Calculated properties

orthorhombic calcium yttrium oxide (Ca<sub>3</sub>YO<sub>4</sub>) [Cmmm], (310) facet
functional: r²SCAN
E<sub>vac</sub> − E<sub>F</sub>: 3.18 eV

orthorhombic potassium barium phosphide (KBaP) [Pnma]
functional: r2SCAN+rVV10
elastic shear modulus: 13 GPa
elastic modulus (E): 34 GPa

RuB [I41md]
functional: r²SCAN
square-wire resistivity ρ (w = 8 nm, T = 300 K): 39.8 uOhm cm
electron Drude lifetime τ<sub>D</sub> at T = 300 K from r2SCAN, with spin–orbit correction if any: 7.8 fs
r2SCAN Ziman electron-phonon resistivity at 77 K, SOC-corrected where applicable: 2.40 uOhm cm
r2SCAN plasma energy including any spin-orbit correction: 4.71 eV
r2SCAN phonon-limited temperature coefficient of resistivity α at 300 K with any correction for spin-orbit coupling: 0.432 % per K
resistivity anisotropy ρ<sub>max</sub>/ρ<sub>min</sub> (r2SCAN, with any spin-orbit correction): 1.29

cubic indium(I) iodide [Fm-3m]
functional: r2SCAN+rVV10
total magnetic moment per atom: 0.00 Bohr magnetons per atom

α-ThSi2-type lanthanum disilicide(105) surface
functional: r²SCAN
E<sub>surf</sub>: 0.75 J m-2

tetragonal tantalum antimonide (Ta<sub>5</sub>Sb<sub>4</sub>) [I4/m]
functional: r²SCAN
ρ: 12.18 g/cc
E<sub>compound</sub> − E<sub>competing</sub> phases: -36 meV atom⁻¹
cohesive energy (E<sub>coh</sub>): 5.76 eV per atom
DOS at the Fermi level: 0.40 per eV per atom

orthorhombic lead zinc platinum oxide (PbZn<sub>2</sub>Pt<sub>2</sub>O<sub>8</sub>) [Pnnm]
functional: HSE
computed E<sub>g</sub> (direct): 2.00 eV

triclinic molybdenum trioxide [P-1]
functional: HSE
computed E<sub>g</sub> (direct): 2.91 eV
experimental value: MoO3 (orthorhombic alpha-MoO3, Pnma): smallest direct gap 3.2 eV (nanostructure, diffuse reflectance spectroscopy)

orthorhombic copper aluminum disulfide [Pmc2<sub>1</sub>], carriers: electrons
functional: PBEsol, with HSE06's band energies
electron mobility along the highest-mobility axis (full matrix elements): 550 cm2/V·s
electron mobility weighted by the density-of-states effective mass to the power 3/2: 75 cm2/V·s
electron momentum relaxation time: 86 fs
magnitude of the Seebeck coefficient at an electron concentration of 10¹⁸ cm⁻³ in that model: 280 μV/K
share of electron resistivity from LA and TA phonon scattering (nearest 5%): 10 %
electron density-of-states effective mass (HSE06): 0.27 mₑ

BaC2 [Cmce]
functional: r²SCAN
E<sub>f</sub>: -0.09 eV per atom
experimental value: BaC2 (I4/mmm): formation enthalpy -74.9 kJ/mol (298.15 K)

tetragonal hafnium oxide
functional: GGA-PBEsol
bulk modulus K: 202 GPa
experimental value: HfO2 (PbCl2 type, Pnma): bulk modulus 340 GPa

orthorhombic Sb<sub>3</sub>AsS<sub>6</sub> [Pmc2<sub>1</sub>]
functional: r²SCAN
optical dielectric constant calculated with r2SCAN: 11.48

orthorhombic aluminum arsenide [Pbam]
functional: r2SCAN+rVV10
E<sub>f</sub>: -0.56 eV per atom
experimental value: AlAs (F-43m): formation enthalpy -27.8 kcal/mol (298 K)

triclinic Ca<sub>7</sub>Ge<sub>4</sub>Cl<sub>28</sub> [P-1]
functional: r2SCAN+rVV10
ρ: 2.25 g/cc
E<sub>compound</sub> − E<sub>competing</sub> phases: 27 meV atom⁻¹
cohesive energy (E<sub>coh</sub>): 3.76 eV per atom

orthorhombic rubidium indium arsenide (Rb<sub>9</sub>In<sub>4</sub>As<sub>7</sub>) [Cmce]
functional: r2SCAN+rVV10
total magnetic moment per atom: 0.00 Bohr magnetons per atom

rhombohedral lead iron tantalate [R3]
functional: r2SCAN+U, at 0 K, by one route
P<sub>sp</sub>: 56.7 μC/cm2